Computed values

AsHfSe (Immm, no. 71), (010)-oriented surface by r²SCAN → surface energy γ 0.66 J/m²
NpO6Sr3 (R-3, no. 148), temperature: 300 by Boltzmann equation in r²SCAN (remark: without scattering by spins) → average κL at 300 K (BTE, r2SCAN) 6.13 W m-1 K-1, lowest principal lattice thermal conductivity at 300 K from the phonon Boltzmann equation with r2SCAN force constants 5.61 W m-1 K-1, lattice thermal conductivity anisotropy ratio κ_max/κ_min at 300 K (BTE, r2SCAN) 1.14
rock-salt yttrium monosulfide by r²SCAN → mass per unit volume 4.76 g/cc, energy relative to competing phases -27 meV per atom, D(EF) 0.45 per eV per atom; vs experiment: density 4.95 g/cm³
CdZnTeSe (R3m) by strained cells' stresses (r²SCAN+rVV10) → longitudinal elastic modulus (AMSET input) 78 GPa
LuOF (P21/c) by G0W0 with spin-orbit coupling → calculated band gap 7.25 eV
Cu2GaSc3 (P-3m1, no. 164) by r²SCAN → vF (rms) 3.66 10⁵ m/s, plasma frequency ωp along a 3.76 eV, plasma frequency ωp along b 3.76 eV, plasma energy along the c direction 3.55 eV
In3Sr2 (Fdd2, no. 43) by r²SCAN → vF (rms) 4.50 10⁵ m/s, plasma frequency ωp along a 3.21 eV, plasma frequency ωp along b 2.31 eV, plasma energy along the c direction 2.52 eV
Sc2Mo (C2/m) by r²SCAN, from the Fermi surface → average plasma frequency ωp 2.49 eV
SSeTl (C2, no. 5), (12-1)-oriented surface by r²SCAN+rVV10 (remark: perhaps lowered by a distortion) → surface energy γ 0.37 J/m²
Au3O6Pb (R-3, no. 148) by HSE06 → calculated band gap 0.43 eV
WS2 (R3m) by PBEsol, with HSE06's band energies → n-type weighted mobility μn(md*/m0)^(3/2) 1400 cm2/V·s, hole weighted mobility μw (mobility × DOS mass^(3/2)) 320 cm2/V·s, hole mobility perpendicular to the c axis in a tetragonal, trigonal or hexagonal crystal 1000 cm2/V·s, μe ∥ c in a uniaxial crystal 1600 cm2/V·s, ambipolar carrier mobility 1026 cm2/V·s
MnO6Sn2 (Pbcn, no. 60), (310)-oriented surface by r²SCAN → valence band maximum below the vacuum level 7.28 eV
ordered TiGe1.5Si0.5 (C2221, no. 20) by r²SCAN → λ × mean-squared phonon energy 202 meV², Allen-Dynes logarithmic average frequency ωln (r2SCAN, any SOC correction included) 22.4 meV
tetragonal N3Nb4, gap: HSE06, wavelength: 248, period: 100, width: 30, height: 150 by PBEsol, with independent particles → Re(ñ) of the film at 248 nm 1.96, k_film(248 nm) 2.02
AgGaPd2 (P4/mmm, no. 123) by r²SCAN → volume per atom 15.2 Å3/atom
Fe4GaMn (P-1, no. 2), (011)-oriented surface by r²SCAN → work function φ 4.17 eV
Sr-hardystonite (strontium zinc silicate) by r²SCAN → frequency of the highest optical mode at q = 0 neglecting LO–TO splitting 1008 cm^-1, position of the strongest Raman peak between 120 and 400 cm⁻¹ 314 cm^-1, scattering efficiency S of the strongest band at Raman shifts from 120 to 400 cm⁻¹ 11.9 10⁻⁹ per cm and steradian, Raman area ratio A_peak/A_total (strongest peak within 120–400 cm⁻¹ over full spectrum) 14 %, total Raman dS/dΩ (non-LO modes, 120–400 cm⁻¹) 28.6 10⁻⁹ per cm and steradian; vs experiment: highest zone-centre phonon 1007 cm⁻¹ (powder, FT-IR absorption in KBr discs)
α-strontium germanate by r²SCAN+rVV10 → bulk modulus B0 74 GPa; vs experiment: SrGeO3 (Pm-3m): bulk modulus 194 GPa (powder X-ray diffraction in a diamond anvil cell)
Co7Ni2 (P-31m, no. 162) by r²SCAN → maximum magnetic moment on an individual atom 2.04 Bohr magnetons, Js 1.72 T, magnitude of the spin polarization at the Fermi level 71 %, energy gain of the FM state over the most stable alternative spin configuration 102 meV per magnetic atom
Ba3O8Ta2 (I41/a, no. 88) by HSE06 → calculated direct gap Eg^dir 5.53 eV
Co5GaMn6 (Cmmm, no. 65) by r²SCAN → G 100 GPa, Young's modulus E 246 GPa
Ca2IrO6Rh (C2/m, no. 12), (10-1)-oriented surface by r²SCAN → surface energy γ 1.10 J/m²
Al5O12Sc3 (Ia-3d, no. 230) by r²SCAN → mean linear thermal expansion coefficient at 300 K within the full quasi-harmonic approximation (r2SCAN) 8.7 ppm/K, absolute ratio of negative- to positive-Grüneisen mode contributions to thermal expansion at 300 K, calculated with r²SCAN 0.00 %
Ga2GeTe (I-42d, no. 122) by r²SCAN → G 33 GPa, Young's modulus E 83 GPa
BaN2Zr (P4/nmm, no. 129) by r²SCAN → mass per unit volume 5.83 g/cc, energy relative to competing phases -136 meV per atom, energy of cohesion 5.86 eV per atom
Ag2GeS2Te (Cc, no. 9) by r²SCAN+rVV10 → volume per atom 24.5 Å3/atom
GeSc4Te3 (R-3m, no. 166) by r²SCAN+rVV10 → calculated band gap 0.00 eV
ScCuSi (P-62m) by r²SCAN → bulk resistivity at room temperature 29.1 uOhm cm
trigonal yttrium oxyfluoride by HSE06 → calculated band gap 6.66 eV; vs experiment: band gap 7.2 eV (powder)
AgHg12 (Im-3, no. 204) by r²SCAN → mass per unit volume 12.76 g/cc, energy of cohesion 0.62 eV per atom, D(EF) 0.22 per eV per atom
ScTiSb (P4/nmm) by r²SCAN → volume per atom 21.0 Å3/atom
Ti2MnBe (Fm-3m), (110) surface, no spin by r²SCAN → work function φ 4.25 eV